Sr₂SiF₈ (C2/m, No. 12), [001] axis strained uniaxially by +3% by HSE06 hybrid DFT → cell volume per atom 14.6 A^3/atom
NbTiSi₂ (Amm2, No. 38) by rev-vdW-DF2 → enthalpy of formation -0.66 eV/atom
In₈NP₇ (P-4m2, No. 115) by r2SCAN meta-GGA → calculated Eg (direct) 0.331 eV
Ba₂CdSeO₆ (Fm-3m, No. 225) by r2SCAN meta-GGA → effective mass of electrons 0.20 m_e
Sr₄Ta₂O₉ (P6₃/m, No. 176), at the lattice parameters of Ca₄Ta₂O₉ by MACE-MPA-0 (machine-learned potential) (remark: without LO-TO splitting) → top zone-centre optical mode 860 cm^-1
Be2Hg2STe3 (Pmm2), -3% biaxial strain in the (001) plane, other dimensions held by DFT (PBEsol) → E_strained − E_unstrained 18.08 meV atom⁻¹, avg. in-plane stress (+ = tension) -4.045 GPa
HfSn2O6 (P-31m) by DFT-LDA → calculated Eg (direct) 2.905 eV
BeMg2Zn2Te5 (R3m), -1.2% uniaxial strain along [1-100] by r2SCAN meta-GGA (remark: without LO-TO splitting) → top zone-centre optical mode 468 cm^-1
ZnIn3PTe3Se (P1) by DFT-LDA (remark: doubtful: it includes the strain energy of another functional's geometry) → mixing energy relative to ZnIn₃PTe₄ and ZnIn₃PSe₄ in the P1 structure 4.142 meV atom⁻¹
TeSe₃O₁₂ (P2, No. 3), shear strain of +1.5% between the [001] and [010] directions by DFT (PBEsol) → calculated energy gap 1.02 eV
CsRbGe₂F₆ (Pm, No. 6) by PBE0-1/3+SOC → calculated Eg (direct) 6.280 eV
Ca₃Ag₂Zn₂P₄ (P-3m1, No. 164) by PET-OMat-S (machine-learned potential) → C44 32.08 GPa, ν_VRH 0.261, longitudinal wave speed cL in a polycrystal 5.112 km/s, transverse sound velocity vt of the polycrystalline aggregate 2.906 km/s, elastic-constant Debye temperature TD 350.7 K
NiAs-type PtPb by HSE06 hybrid DFT → calculated energy gap 0.00 eV
Pb₃Ge₅ (Pmm2, No. 25), at the lattice parameters of Sn₃Ge₅ by HSE06 hybrid DFT → calculated energy gap 0.00 eV
GaAlPSb (P-4m2, No. 115), pressure: 6 GPa by MS0 → cell volume per atom 22.7 A^3/atom
WN₂ (tungsten dinitride) (Fd-3m, No. 227), +2.4% biaxial strain parallel to (001) by PET-OMAD-S (machine-learned potential) → cell volume per atom 26.1 A^3/atom; vs measured: unstrained WN2 (R-3m): volume = 13.18 Å³/atom (diffraction)
Zr₃Co₄Ge₄ (Immm, No. 71), -0.8% biaxial strain parallel to (001) by r2SCAN meta-GGA → calculated energy gap 0.00 eV
Y₃GaAlSb₅ (R3m, No. 160) by r²SCAN+SOC → hole conductivity effective mass (directional harmonic mean) 0.125 m_e
Nb₅Co (P4/mmm, No. 123) by HSEsol → density of states N(E) averaged over approximately EF ± 0.4 eV 0.789 states/eV per atom
CaAuPtGe₂ (I-4m2, No. 119) by BLYP → cell volume per atom 21.8 A^3/atom
Ti₂Al₃Ag₃ (Pm, No. 6) by AM05 (remark: doubtful: the cell and its end members may not have kept one structure) → mixing energy relative to TiAg₃ and TiAl₃ in the P63/mmc structure -82.08 meV atom⁻¹
Zr₂Tl (I4/mmm, No. 139) by MS1 → density of states N(E) averaged over approximately EF ± 0.2 eV 0.701 states/eV per atom, average band velocity magnitude at EF 3.675 10⁵ m/s
VRhPtZn (I-4m2, No. 119) by PBEsol+SOC → net magnetization 0.08 μ_B/atom
Os₃As₂ (P-3m1, No. 164), shear strain of +4.5% between the [0001] and [11-20] directions by r2SCAN meta-GGA → mean nearest-neighbour distance 2.428 Å, smallest first-neighbour distance of arsenic 2.389 Å, maximum first-shell bond length around arsenic 2.669 Å